When unstrained Li2GeTeO6 (R3) is measured, the band gap is 4.65 eV (powder, diffuse reflectance). Calculations on Li2GeTeO6 [R3] (-0.5% biaxial strain in the (11-20) plane) with HSE06@PBE yield a calculated band gap of 3.20 eV.